Computed values

Nb2PdPt5 (C222, no. 21) by BEEF-vdW => theoretical band gap 0.00 eV
AlBNP (P3m1), -3% uniaxial strain along [1-100] by r2SCAN => energy relative to the unstrained cell 12.39 meV/atom, uniaxial stress, positive in tension -11.42 GPa
Ti3Ir2Pt (P4/mmm, no. 123), biaxially strained by +1.2% in the (001) plane by mBEEF => volume 14.9 Å³/atom
TiMoSi (P-62m, no. 189) by PET-OMat-S (machine-learned potential) => volume 15.2 Å³/atom
NiSnO3 (R-3, no. 148) by PBEsol+SOC => largest spin moment on one atom 1.558 μB, largest orbital moment on one atom, in size 0.155 μB
Lu3C2 (P-3m1) by r2SCAN (remark: doubtful) => lowest optical phonon at the zone centre (negative if imaginary) 68.72 cm⁻¹
VTiSi2C4 (P3m1, no. 156) by PBEsol => bulk modulus 204 GPa
Ru2NiPtO8 (Immm, no. 71), using the Ru2PdPtO8 cell parameters by r2SCAN => density of states within about 0.4 eV of the Fermi level 0.457 states/eV per atom, spin polarisation near the Fermi level 11.73 %, largest spin moment on one atom 1.556 μB
CaIn2S4 (Cccm, no. 66) by r2SCAN => volume 24.5 Å³/atom [expt.: CaIn2S4 (Fd-3m): volume 22.33 Å³/atom (diffraction)]
Sr2Ag2Al (Immm, no. 71) by HSE06 (remark: without LO-TO splitting) => highest zone-center phonon 215 cm-1
Cs2BaSrAsSb (Pmm2) by PET-OMAD-S+D3(BJ) (machine-learned potential) => volume 42.1 Å³/atom
InAl5Sb6 (C222, no. 21) by LDA (remark: doubtful: it includes the strain energy of another functional's geometry) => formation energy -0.13 eV/atom
Ga2TeS (C2/m) by r2SCAN+D3(BJ) => electron effective mass 0.31 m_e
Nb2FePtSn2 (I-42d, no. 122), biaxially strained by +3% in the (100) plane by PBEsol => energy relative to the unstrained cell 28.44 meV/atom, mean in-plane stress, positive in tension 7.947 GPa
Nb4Rh4Sn3Sb (P-43m), on the lattice of Nb4Rh4Bi3Sb by r2SCAN => theoretical band gap 0.00 eV
CaMg3H4N4 (P2) by TM => volume 10.3 Å³/atom
BaCu3In (I4mm, no. 107) by PET-MAD-S 1.6 (machine-learned potential) (remark: without LO-TO splitting) => highest zone-center phonon 168 cm-1
chalcopyrite AgAlS2 (I-42d, no. 122) by r2SCAN => theoretical band gap 2.50 eV [expt.: band gap 3.19 eV (single crystal, 300 K, thermoreflectance)]
Cd4HgZnTe6 (P3m1) by SevenNet-l3i5 (machine-learned potential) (remark: without LO-TO splitting) => highest zone-center phonon 158 cm-1
BaMgAu2In2 (P-3m1, no. 164) by HSEsol => elastic constant C33 80.51 GPa, elastic constant C44 18.40 GPa, Poisson's ratio (Hill average) 0.356, longitudinal speed of sound in a polycrystal 3.118 km/s, transverse speed of sound in a polycrystal 1.476 km/s, elastic Debye temperature 168.5 K
MgCN2 (R-3m), +2% biaxial strain in the (11-20) plane, other dimensions held by HSE06+BSE => binding energy of the lowest direct exciton 1.592 eV, refractive index at 589 nm with excitons 1.922
TlBiS2 (R3m) by PET-OMat-S (machine-learned potential) => volume 28.1 Å³/atom [expt.: TlBiS2 (R-3m): volume 26.59 Å³/atom (295 K, diffraction)]
BaCaIrAgN (Imma, no. 74), biaxially strained by -1% in the (001) plane by PET-OMat-S (machine-learned potential) (remark: without LO-TO splitting) => highest zone-center phonon 871 cm-1
Al2SnSi3O11 (P1) by r2SCAN+D3(BJ) => mean electronic relative permittivity 2.572, long-wavelength refractive index (mean over directions) 1.604